DFT results

With r²SCAN+rVV10, we obtain for AuMo2S4Br (Pmc21) a G-modulus of 20 GPa and a modulus of elasticity in tension of 51 GPa.
Calculations on scheelite-type yttrium orthoarsenate (I4_1/a) with DFT-r2SCAN yield a G-modulus of 77 GPa and a modulus of elasticity in tension of 198 GPa.
With DFT-r2SCAN, we obtain for LiMgAlF6 (R3) a G-modulus of 51.9 GPa and a modulus of elasticity in tension of 125 GPa.
With DFT-r2SCAN, we obtain for CsAg3O4 (P4/mmm) a G-modulus of 17 GPa and a modulus of elasticity in tension of 44 GPa.
With DFT-r2SCAN, we obtain for MnPd2Zn (I4/mmm) a G-modulus of 62 GPa and a modulus of elasticity in tension of 164 GPa.
With DFT-r2SCAN, we obtain for Ca3Si2B12 (Cmmm) a G-modulus of 86 GPa and a modulus of elasticity in tension of 213 GPa.
With DFT-r2SCAN, we obtain for Ta2WB2P2 (P6_3/mmc) a G-modulus of 173.1 GPa and a modulus of elasticity in tension of 425 GPa.
With DFT-r2SCAN, we obtain for tetragonal lanthanum orthovanadate a G-modulus of 35 GPa and a modulus of elasticity in tension of 95 GPa.
Calculations on Cs2NaNbF6 (Fm-3m) with DFT-r2SCAN yield a G-modulus of 16.3 GPa and a modulus of elasticity in tension of 43 GPa.
With DFT-r2SCAN, we obtain for EuIrGe2 (Cmcm) a G-modulus of 30 GPa and a modulus of elasticity in tension of 81 GPa.
With DFT-r2SCAN, we obtain for SrZn2 (P6/mmm) a G-modulus of 16 GPa and a modulus of elasticity in tension of 41 GPa.
With r²SCAN+rVV10, we obtain for Na2FeSe2 (Ibam) a G-modulus of 15 GPa and a modulus of elasticity in tension of 40 GPa.
Calculations on SrNiRuB2 (P4/nmm) with DFT-r2SCAN yield a G-modulus of 39 GPa and a modulus of elasticity in tension of 101 GPa.
With r²SCAN+rVV10, we obtain for CsNaSe3 (Cmc21) (no spin) a G-modulus of 11 GPa and a modulus of elasticity in tension of 27 GPa.
With DFT-r2SCAN, we obtain for NiBe7C2 (I4/mmm) (no spin) a G-modulus of 151 GPa and a modulus of elasticity in tension of 353 GPa.
Calculations on NaYCu2O4 (P2_1/m) with r²SCAN+rVV10 yield a G-modulus of 48 GPa and a modulus of elasticity in tension of 124 GPa.
With r²SCAN+rVV10, we obtain for KCr2P2 (I4/mmm) a G-modulus of 28 GPa and a modulus of elasticity in tension of 70 GPa.
With DFT-r2SCAN, we obtain for brownmillerite Sr2ScGaO5 a G-modulus of 63 GPa and a modulus of elasticity in tension of 162 GPa.
With DFT-r2SCAN, we obtain for LuAuGe (P6_3mc) a G-modulus of 49 GPa and a modulus of elasticity in tension of 128 GPa.
With r²SCAN+rVV10, we obtain for K2Ti5O8N2 (Cm) a G-modulus of 53 GPa and a modulus of elasticity in tension of 132 GPa.
Calculations on Th2Se3S (P2_1/m) with r²SCAN+rVV10 yield a G-modulus of 39.1 GPa and a modulus of elasticity in tension of 103 GPa.
Calculations on V7S8 (P-3m1) with DFT-PBE yield a G-modulus of 83.7 GPa and a modulus of elasticity in tension of 190 GPa.
Measurements on LiCoO2 (R-3m) find a shear modulus of 80 GPa (pulse-echo ultrasound) and a Young's modulus of 198 GPa (pulse-echo ultrasound). Calculations on layered LiCoO2 (R-3m) with DFT-r2SCAN yield a G-modulus of 102 GPa and a modulus of elasticity in tension of 254 GPa.
With DFT-r2SCAN, we obtain for strontium nitride iodide (Sr2NI) (R-3m) a G-modulus of 28.1 GPa and a modulus of elasticity in tension of 70 GPa.
With DFT-r2SCAN, we obtain for Mg3Ag8In5 (Pm-3m) (no spin) a G-modulus of 22 GPa and a modulus of elasticity in tension of 60 GPa.
With DFT-PBE, we obtain for Sc2SnS (R-3m) a G-modulus of 31 GPa and a modulus of elasticity in tension of 82 GPa.
With DFT-r2SCAN, we obtain for L12 HfPt3 a G-modulus of 119 GPa and a modulus of elasticity in tension of 309 GPa.
Calculations on Tb2FeSi2 (C2/m) with DFT-r2SCAN yield a G-modulus of 65 GPa and a modulus of elasticity in tension of 158 GPa.
With r²SCAN+rVV10, we obtain for Cs2HgSe2 (Pbam) a G-modulus of 7 GPa and a modulus of elasticity in tension of 18 GPa.
Calculations on VH2P3O10 (P21/c) with r²SCAN+U yield a G-modulus of 26.2 GPa and a modulus of elasticity in tension of 62 GPa.
With DFT-r2SCAN, we obtain for L12 TaCo3 (Pm-3m) (no spin) a G-modulus of 156 GPa and a modulus of elasticity in tension of 392 GPa.
Calculations on BaHgZn (P63/mmc) (no spin) with DFT-r2SCAN yield a G-modulus of 10 GPa and a modulus of elasticity in tension of 27 GPa.